According to r²SCAN, NbAlN2 in P-3m1 (+1.2% biaxial strain in the (0001) plane) has a V/N of 10 A^3/atom. At the PBE level, CsYAl<sub>8</sub> in #12 shows a computed band gap of 0.0 eV. At the optB88-vdW level, B2AsSb in R3m (-1% uniaxial strain along [0001]) shows a computed band gap of 0.8 eV. At the MACE-MPA-0 (machine-learned potential) level, MnCo<sub>2</sub>Pt<sub>3</sub>Ni<sub>2</sub> in #99 (remark: without LO-TO splitting) shows a highest Γ-point phonon frequency of 223 cm^-1. At the PBEsol level, InGa<sub>4</sub>YN<sub>6</sub> in #156 (-1% equibiaxial strain in (0001)) shows a V/N of 13 A^3/atom. At the GLLB-SC level, GaAlN<sub>2</sub> in #156 (+1.5% [0001] uniaxial strain) shows a computed band gap of 3.9 eV. According to GFN1-xTB (tight binding), SnSi<sub>5</sub> in #156 has an arithmetic mean of the Voigt and Reuss shear moduli of 36.26 GPa, an aggregate Young's modulus Y (VRH) of 93.88 GPa, an elastic stiffness constant C<sub>11</sub> of 127.2 GPa, an elastic stiffness constant C<sub>12</sub> of 50.32 GPa, an elastic stiffness constant C<sub>13</sub> of 44.81 GPa and an elastic stiffness constant C<sub>33</sub> of 152.9 GPa. According to PBEsol, In<sub>2</sub>AuSb<sub>3</sub> in #164 has an a of 4.216 Å, a unit cell dimension c of 10.13 Å, a ρ of 8.433 g/cm³ and an average nearest-neighbor distance of 2.886 Å. At the PBE+D3(BJ) level, yttrium tritelluride in #63 shows a V/N of 29 A^3/atom. According to MACE-MPA-0 (machine-learned potential), Zr<sub>3</sub>NbO<sub>8</sub> in #25 has a lowest zone-center optical phonon frequency (negative if imaginary) of 52.80 cm^-1. According to LDA, GeBi<sub>3</sub>SbTe<sub>7</sub> in #156 has a computed lowest direct band-gap energy E<sub>dir</sub> of 0.294 eV. At the r²SCAN level, spinel ZnCr2S4 in Fd-3m (-1.5% uniaxial strain along [001], other dimensions held) shows a max. atomic spin moment m<sub>s</sub> of 2.750 μB. At the PBEsol0 level, SnSi<sub>2</sub>C<sub>3</sub> in #156 ((0001) plane strained biaxially by -3%, remaining dimensions unchanged) shows a computed lowest direct band-gap energy E<sub>dir</sub> of 3.217 eV. At the PW91 level, Mn6IrFeN2 in Fm-3m (-1.2% biaxial strain in the (001) plane) shows a magnetic moment of 0.5 μ_B/atom. According to PBE, alpha-tin has a V/N of 37 A^3/atom. When it is measured, the volume is 34.19 Å³/atom (diffraction). At the LDA level, Si<sub>5</sub>C<sub>4</sub>Ge in #8 (under +2.25% shear between [100] and [010]) shows an average DOS within approximately ±0.2 eV of the Fermi level of 0.110 states/eV per atom, a strain-induced change in total energy of 1.584 meV per atom and a σ<sub>shear</sub> of 1.940 GPa. At the PBE+D3(BJ) level, BiSbSe<sub>2</sub> in #156 shows an E<sub>form</sub> of -0.2 eV per atom. At the PET-OMat-S (machine-learned potential) level, BiAsSe<sub>4</sub> in #8 shows a bulk modulus B of 29 GPa. According to PBE0@PBE, W<sub>2</sub>Se<sub>3</sub>Te in #156 (at p = 4 GPa) has a computed band gap of 1.7 eV. At the PBEsol level, In<sub>3</sub>BP<sub>4</sub> in #215 (remark: doubtful) shows a hole conductivity effective mass (directional harmonic mean) of 0.462 m_0. At the r²SCAN level, IrNiGeSi in Pmc21 (+2.4% uniaxial strain along [001]) shows an average DOS within approximately ±0.2 eV of the Fermi level of 0.334 states/eV per atom and a uniaxial stress σ (positive in tension) of 4.621 GPa. According to rev-vdW-DF2, PbSi<sub>3</sub>C<sub>2</sub>Ge<sub>2</sub> in #160 has a ρ of 5.750 g/cm³, an average nearest-neighbor distance of 2.163 Å, an a of 3.189 Å, a unit cell dimension c of 45.32 Å and a mean first-shell distance at the Pb site of 2.451 Å. According to PBE, a 2D form of W<sub>2</sub>MoS<sub>6</sub> (biaxially strained in plane by -1%) has a hole conductivity effective mass (directional harmonic mean) of 0.473 m_0, a strain-induced change in total energy of 3.309 meV per atom and a mean in-plane 2D stress (positive = tensile) of -1.843 N/m. According to PET-OMAD-S (machine-learned potential), TaNbC<sub>2</sub> in #174 has a bulk modulus B of 266 GPa. According to PBEsol, MoCrAlC in P63mc has a ρ of 6.490 g/cm³, an average nearest-neighbor distance of 2.165 Å, an a of 2.913 Å, a unit cell dimension c of 13.02 Å and an average distance from the Mo site to its 3 nearest neighbors of 2.098 Å. According to PBEsol, tungsten(VI) oxide in #129 has a ρ of 6.903 g/cm³, an average nearest-neighbor distance of 1.834 Å, an a of 5.332 Å, a unit cell dimension c of 3.923 Å and a shortest interatomic distance involving W of 1.767 Å. As measured, it has a = 5.25, c = 3.915 Å (tetragonal, above 700 °C). As measured, WO3 (P21/c) has a density of 7.16 g/cm³ (specific gravity). According to PBE, TaW<sub>4</sub>C<sub>5</sub> in #187 ((0001) plane strained biaxially by +4.5%, remaining dimensions unchanged) has an average DOS within approximately ±0.2 eV of the Fermi level of 0.290 states/eV per atom. At the PBE level, SiGe<sub>3</sub> in #63 (remark: doubtful: the gap is so narrow that the bands may be inverted) shows an average electron effective mass of 0.09 m_0. According to r²SCAN+rVV10, rock-salt TiN in Fm-3m (+1.5% biaxial strain in the (001) plane, other dimensions held) (remark: without LO-TO splitting) has a highest Γ-point phonon frequency of 527 cm^-1. According to PBE, Ta<sub>7</sub>WC<sub>6</sub>Si<sub>2</sub> in #8 has an average DOS within approximately ±0.4 eV of the Fermi level of 0.381 states/eV per atom. According to HSE06, wurtzite-stannite copper zinc tin sulfide has a computed lowest direct band-gap energy E<sub>dir</sub> of 1.283 eV. According to MACE-MPA-0 (machine-learned potential), Ta<sub>2</sub>NbAl<sub>9</sub> in #12 (remark: without LO-TO splitting) has a highest Γ-point phonon frequency of 380 cm^-1.